Simulation summary

formula; symmetry; case; measured; theory; remark; result
TaTiGe2; Pmm2, #25; ε_biax = -1% in the (100) plane; -; MACE-MPA-0 (machine-learned potential); -; volume per atom 16.3 Å3/atom
CsGeI3; Pnma; -; -; PBEsol; -; enthalpy of formation -1.02 eV/atom
MgGaAlO4; R3m, #160; P = 3 GPa; -; r2SCAN; -; harmonic mean of the directional hole effective masses 1.138 m₀
HfGeO4; I-4m2, #119; -; -; WC; -; "c33 234.5 GPa; c44 37.98 GPa; Voigt-Reuss-Hill Poisson ratio ν_VRH 0.361; longitudinal wave speed cL in a polycrystal 5.959 km/s; isotropic aggregate VS 2.777 km/s; θD from elastic constants 401.0 K"
Zr2CaPbO6; P4/mmm, #123; -; -; PBE; -; volume per atom 14.4 Å3/atom
V2SnCGe2; I-4m2, #119; at the lattice parameters of SnSi2CGe2; -; r2SCAN; -; D(E) averaged from about 0.2 eV below to about 0.2 eV above EF 0.759 states/eV per atom
Rh3YC; Pm-3m, #221; under uniaxial strain of -1.5% in the [111] direction; -; LDA; -; volume per atom 13.7 Å3/atom
L10 IrMn; P4/mmm; -2.4% biaxial strain in the (110) plane; unstrained IrMn (P4/mmm): volume 13.53 Å³/atom (diffraction); PBE; -; volume per atom 12.8 Å3/atom
PdPt3Se3Te; Pm; -; -; MACE-MPA-0 (machine-learned potential); -; enthalpy of formation -0.31 eV/atom
Ni2GeSi; Pmc21, #26; under uniaxial strain of -1.5% in the [010] direction; -; PBEsol; -; "longest Si–neighbour distance in the first coordination sphere 2.759 angstrom; mean lateral strain ε_lat 0.497 %"
V2Nb3N5; I4/mmm, #139; ε_biax = -1% in the (001) plane; -; PBEsol; -; lattice strain Δd/d0 of the (001) planes 0.678 %
Cs2Pb2Br5I; Cmmm; -; -; PBEsol; -; "cell parameter a 11.77 angstrom; b-axis lattice constant 12.19 angstrom; c 5.849 angstrom; theoretical density 4.775 g cm⁻³; ⟨dNN⟩ 3.133 angstrom; shortest bond length from I to its first coordination sphere 3.132 angstrom"
SnHfMg2O6; R3, #146; -; -; r2SCAN; -; effective mass of electrons 0.43 m₀
GaIn2ScN4; C2/m, #12; -; -; PBEsol; -; effective mass of electrons 0.13 m₀
NbTaVC3; P3m1, #156; -; -; PBEsol; -; volume per atom 10.3 Å3/atom
zinc-blende InP; F-43m; -; band gap 1.35 eV (cubic (-43m)); TASK; -; computed lowest direct bandgap 1.850 eV
ScCu3In2O6; C2/m; -; -; MACE-MPA-0 (machine-learned potential); without LO-TO splitting; highest phonon wavenumber at q = 0 (without LO–TO splitting) 630 cm^-1
GaBSb2; P3m1, #156; -; -; PBEsol; -; "D(E) averaged from about 0.2 eV below to about 0.2 eV above EF 0.122 states/eV per atom; arithmetic mean of the Voigt and Reuss shear moduli 38.99 GPa; Hill-averaged Young's modulus 98.45 GPa; c11 114.6 GPa; c12 46.81 GPa; c13 33.36 GPa"
Cd2SSe; P4/mmm, #123; -; -; SevenNet-l3i5 (machine-learned potential); -; bulk modulus K 67 GPa
B2NP; P3m1, #156; -; -; PET-OMat-S (machine-learned potential); -; volume per atom 8.8 Å3/atom
15R-ZnS; R3m, #160; +1% strain along the [1-100] axis, no transverse cell relaxation; -; PBE; -; "⟨dNN⟩ 2.364 angstrom; shortest bond length from S to its first coordination sphere 2.362 angstrom; longest S–neighbour distance in the first coordination sphere 2.370 angstrom"
NbFeSn2O6; P4/mmm, #123; -; -; PBEsol; -; "theoretical density 6.607 g cm⁻³; ⟨dNN⟩ 2.080 angstrom; cell parameter a 3.934 angstrom; c 7.828 angstrom; Sn-site bond length averaged over the 12 nearest neighbours 2.787 angstrom"
Ga2InScO6; R3, #146; ε_biax = +1.6% in the (0001) plane; -; HSE06; -; computed band gap Eg 3.95 eV
Zr3NbO8; P-4m2, #115; P = 4.5 GPa; -; rev-vdW-DF2; doubtful; D(E) averaged from about 0.4 eV below to about 0.4 eV above EF 0.256 states/eV per atom